Simulation summary

At the HSE06@PBE level, Mg2Ca2OF6 (space group Pmmn) (+2% isotropic strain within the (001) plane) shows a calculated bandgap energy of 6.33 eV. According to PW91, Na2Tl (space group P6/mmm) has a cell volume per atom of 29.8 Å³/atom. When Na2Tl (C2221) is measured, the volume is 30.14 Å³/atom (diffraction). At the PET-OMat-S (machine-learned potential) level, Cd3S2Se (space group P2/m) shows a formation energy per atom of -0.49 eV/atom. According to GGA-PBEsol, Ti2PbGeO6 (space group P4mm) has a lowest q = 0 optical phonon frequency ν_opt (minus sign if imaginary) of 14.14 cm⁻¹, an average ε_∞ of 6.342, a directionally averaged long-wavelength refractive index of 2.518 and a birefringence Δn (n_e − n_o) of -0.061. According to GGA-PBE, ordered Hf0.25Zr0.5Ti0.25O2 (space group Cm) (-0.75% isotropic strain within the (010) plane) has a calculated minimum direct energy gap of 3.084 eV. At the HSE06@PBE level, Ge2InSbTe5 (space group Cm) (+1.5% isotropic strain within the (100) plane) shows a calculated bandgap energy of 0.61 eV. According to GGA-PBEsol, ScAlN2 (space group R-3m) (R-3m order with 12% unlike pairs) has a cell volume per atom of 9.7 Å³/atom. According to DFT-LDA, TiVCN (space group R3m) (uniaxially strained by -1.5% along [0001], zero transverse strain) has a mean nearest-neighbour distance of 2.048 angstrom, a d_min(C–first shell) of 2.028 angstrom and a distance from C to its farthest first-shell neighbor of 2.076 angstrom. At the r²SCAN level, hieratite (K2SiF6) (remark: doubtful) shows a directionally averaged hole effective mass (harmonic mean) of 5.607 m₀. At the r²SCAN level, SnGa2CuN4 (space group P-6m2) shows a DOS near E_F (about ±0.2 eV) of 0.193 states/eV per atom. According to r2SCAN+D3(BJ), AgNO2 (space group Imm2) has a directionally averaged hole effective mass (harmonic mean) of 1.610 m₀. According to GGA-PBE, MgCu5O6 (space group P3m1) has a magnetic moment per atom of 0.14 μB per atom.